According to r2SCAN+D3(BJ), iodine on the selenium site (3-fold site) in orthorhombic antimony selenide (site fraction 1/24) has a calculated largest energy gap near the Fermi level of 0.809 eV and a calculated electronic gap between occupied and empty levels of 0.000 eV. As measured, undoped Sb2Se3 (orthorhombic, Pnma) has a band gap of 1.2 eV.
According to PBE, nitrogen on the oxygen site (1-fold site) in tetragonal lead titanate (16.7% N doping) (remark: doubtful: the moment doesn't fit the electron count, so bands are partly filled on this k-mesh) has a calculated largest energy gap near the Fermi level of 1.064 eV and a calculated electronic gap between occupied and empty levels of 0.000 eV.
According to revPBE, neutral gallium on the arsenic site (next to 4 Ga) in InGaAsP (Pmm2) (24-site supercell) has a calculated largest energy gap near the Fermi level of 0.260 eV and a calculated electronic gap between occupied and empty levels of 0.000 eV.
According to PBE0, a neutral bromine vacancy (next to 1 Li) in cesium lithium iron bromide (Cs₄LiFeBr₈) (P4/mmm) (28-site supercell) (remark: doubtful) has a calculated largest energy gap near the Fermi level of 2.521 eV.
According to PBE+D3(BJ), anticotunnite sodium sulfide has a calculated largest energy gap near the Fermi level of 2.279 eV and a calculated electronic gap between occupied and empty levels of 2.279 eV.
According to r2SCAN, Cd₂Sn₂GeO₈ (P1̄) has a calculated largest energy gap near the Fermi level of 1.316 eV and a calculated electronic gap between occupied and empty levels of 1.316 eV.
At the HSE06 level, indium on the tin site in a sheet of SnO₂ (tin dioxide) (25% In doping) shows a calculated largest energy gap near the Fermi level of 3.308 eV, a calculated electronic gap between occupied and empty levels of 0.116 eV, a total spin magnetic moment of the cell of 1 Bohr magnetons and a largest single-site spin moment (m_max) of 0.160 Bohr magnetons.
According to HSE06, neutral tin on the sulfur site in a sheet of SnS₂ (tin disulfide) (36-site supercell) has a calculated largest energy gap near the Fermi level of 1.271 eV and a calculated electronic gap between occupied and empty levels of 1.271 eV.
According to PBE0, a neutral yttrium vacancy (site 1 of 2) in yttrium scandium aluminum nitride (Y₂ScAlN₄) (P2/m) (32-site supercell) (remark: doubtful: the moment doesn't fit the electron count, so bands are partly filled on this k-mesh) has a calculated largest energy gap near the Fermi level of 1.180 eV, a calculated electronic gap between occupied and empty levels of 0.000 eV, a total spin magnetic moment of the cell of 1.5 Bohr magnetons and a largest single-site spin moment (m_max) of 0.170 Bohr magnetons.
According to LAK, a neutral lead vacancy in rock-salt lead selenide (32-site supercell) (remark: doubtful: the moment doesn't fit the electron count, so bands are partly filled on this k-mesh) has a calculated largest energy gap near the Fermi level of 0.994 eV and a calculated electronic gap between occupied and empty levels of 0.000 eV. Measurements on undoped PbSe (Fm-3m) find a band gap of 0.28 eV (300 K).
At the PBE+D3(BJ) level, neutral zinc on the magnesium site in magnesium zinc oxide (MgZn₂O₃) (Cmc2₁) (24-site supercell) shows a calculated largest energy gap near the Fermi level of 1.321 eV and a calculated electronic gap between occupied and empty levels of 1.321 eV. In experiments on MgZn2O3 (alloy, P63mc), the band gap is 3.99 eV (film, optical transmission).
At the PBEsol level, nitrogen on the oxygen site (site 3 of 5) in tantalum niobium oxide (TaNbO₅) (Pm) (5% N doping) shows a calculated largest energy gap near the Fermi level of 0.928 eV and a calculated electronic gap between occupied and empty levels of 0.655 eV.